First-principles data

Task: estimate the DFT-PBEsol result for MnN (P6<sub>3</sub>/mmc, hexagonal) (remark: not the ground state).
Answer: mass per unit volume 7.195 g/cm^3, mean nearest-neighbor separation 2.000 Å, unit cell dimension a 2.741 Å, lattice parameter c 4.890 Å and shortest Mn–X distance (X any atom) 2.000 Å

Q: What does DFT (LDA) give for rock-salt ZrN (Fm-3m)?
A: The mean atomic volume is 12 Å³/atom.
Experimentally, it has a volume of 11.99 Å³/atom (diffraction).

Task: estimate the PW91 result for InF<sub>3</sub> (Pm-3m, cubic) (-3% biaxial strain in the (110) plane).
Answer: electron effective mass 0.41 m0

Task: estimate the RPBE result for ZrTi<sub>3</sub>N<sub>4</sub> (Pm-3m, cubic) (-1% uniaxial strain along [001]).
Answer: density of electronic states g(E) within roughly 0.2 eV on either side of the Fermi level 0.444 states/eV per atom, E<sub>strained</sub> − E<sub>unstrained</sub> 1.363 meV atom⁻¹ and uniaxial stress (tension positive) -4.314 GPa

Q: What does DFT-PBEsol give for Mg5Zn3O8 (R3m) (-0.75% biaxial strain in the (0001) plane)?
A: The E<sub>strained</sub> − E<sub>unstrained</sub> is 1.225 meV atom⁻¹ and the average in-plane stress (tensile positive) is -2.805 GPa.

Task: estimate the vdW-DF-C09 result for Fe7CoPdNi5 (P4mm) (-1.5% biaxial strain in the (001) plane, other dimensions held).
Answer: density of electronic states g(E) within roughly 0.4 eV on either side of the Fermi level 0.961 states/eV per atom, electron spin polarization in an energy window around E<sub>F</sub> -13.12 % and maximum local spin moment 2.560 Bohr magnetons

Q: What does EAM (force field) give for PtCu<sub>6</sub> (R-3m, rhombohedral) (-2% biaxial strain in the (0001) plane)?
A: The mean atomic volume is 12 Å³/atom.

Q: What does DFT-PBEsol give for TaTiSi<sub>2</sub> (Pmmm, orthorhombic)?
A: The mass per unit volume is 7.989 g/cm^3, the mean nearest-neighbor separation is 2.581 Å, the unit cell dimension a is 3.545 Å, the unit cell dimension b is 3.751 Å, the lattice parameter c is 4.455 Å and the average nearest-neighbor distance at the 12-coordinate Ta site is 2.780 Å.

Q: What does DFT-PBE give for HfSiCSn (Pmm2, orthorhombic)?
A: The theoretical E<sub>g</sub> is 0.0 eV.

Task: estimate the DFT-PBE result for C54 TiGe<sub>2</sub> (remark: doubtful: it includes the strain energy of another functional's geometry).
Answer: heat of formation -0.4 eV per atom

Q: What does PBE0 give for HfTiO<sub>4</sub> (Pmmm, orthorhombic) (+1.5% uniaxial strain along [010], other dimensions held)?
A: The theoretical E<sub>g</sub> is 4.1 eV.
Experiment gives HfTiO4 (orthorhombic, Pbcn) an optical gap of 3.42 eV (film, annealed, indirect allowed transition, XPS Hf:Ti 0.38:0.62, optical absorption).

Q: What does DFT-PBEsol give for LiInPI (R3m, rhombohedral) (at 0.5 GPa)?
A: The relative volume change is -1.770 %.

Q: What does PET-OMat-S (machine-learned potential) give for fluorite-type Al<sub>2</sub>Pt (Fm-3m, cubic)?
A: The longitudinal sound speed in the polycrystalline material is 4.512 km/s, the transverse wave speed c<sub>T</sub> in a polycrystalline solid is 1.615 km/s and the θ<sub>D</sub>^el is 209.9 K.

Task: estimate the DFT-PBEsol result for Sr<sub>2</sub>ScTaO<sub>6</sub> (C2/c, monoclinic) (+0.5% biaxial strain in the (001) plane).
Answer: mean atomic volume 13 Å³/atom

Q: What does PET-OMat-S (machine-learned potential) give for Fe4Ni (Fmmm) (+2% biaxial strain in the (001) plane, other dimensions held)?
A: The E<sub>strained</sub> − E<sub>unstrained</sub> is 9.852 meV atom⁻¹ and the average in-plane stress (tensile positive) is 6.754 GPa.

Q: What does DFT-r2SCAN give for a sheet of WMoTe4 (+1% uniaxial strain along a shortest lattice vector)?
A: The E<sub>strained</sub> − E<sub>unstrained</sub> is 0.902 meV atom⁻¹ and the σ<sub>2D</sub> (uniaxial, tensile positive) is 0.801 N/m.

Q: What does EAM (force field) give for TaW<sub>5</sub>Mo<sub>2</sub> (Pm, monoclinic)?
A: The mean atomic volume is 16 Å³/atom.

Q: What does DFT-PBEsol give for LaRuFe<sub>2</sub>O<sub>6</sub> (R3, rhombohedral)?
A: The net magnetic moment μ is 0.1 μ_B/atom.

Task: estimate the DFT-r2SCAN result for SnSi<sub>2</sub>CGe<sub>2</sub> (P3m1, trigonal) (remark: doubtful: it includes the strain energy of another functional's geometry).
Answer: heat of formation 0.3 eV per atom

Q: What does DFT-PBEsol give for Sr<sub>2</sub>Mn<sub>2</sub>O<sub>5</sub> (P4/mmm, tetragonal) (started as Cmmm) (remark: not the ground state)?
A: The heat of formation is -2.3 eV per atom.

Q: What does LAK give for Li<sub>4</sub>ZrTiSi<sub>2</sub>O<sub>10</sub> (P4mm, tetragonal) (+2.4% biaxial strain in the (001) plane)?
A: The hole effective mass (harmonic mean over directions) is 1.586 m0, the E<sub>strained</sub> − E<sub>unstrained</sub> is 7.646 meV atom⁻¹ and the average in-plane stress (tensile positive) is 5.003 GPa.

Q: What does PET-OMat-S+D3(BJ) (machine-learned potential) give for Ge3N4 (P31c) (+1% uniaxial strain along [0001])?
A: The E<sub>strained</sub> − E<sub>unstrained</sub> is 1.015 meV atom⁻¹ and the uniaxial stress (tension positive) is 2.626 GPa.

Task: estimate the PET-MAD-S 1.6+D3(BJ) (machine-learned potential) result for Cd<sub>3</sub>Be<sub>3</sub>SSe<sub>5</sub> (P3m1, trigonal) (-4.5% biaxial strain in the (0001) plane, other dimensions held).
Answer: E<sub>strained</sub> − E<sub>unstrained</sub> 38.64 meV atom⁻¹ and average in-plane stress (tensile positive) -6.969 GPa

Q: What does DFT-PBEsol give for cubic PbZrO<sub>3</sub> (Pm-3m, cubic)?
A: The heat of formation is -2.5 eV per atom.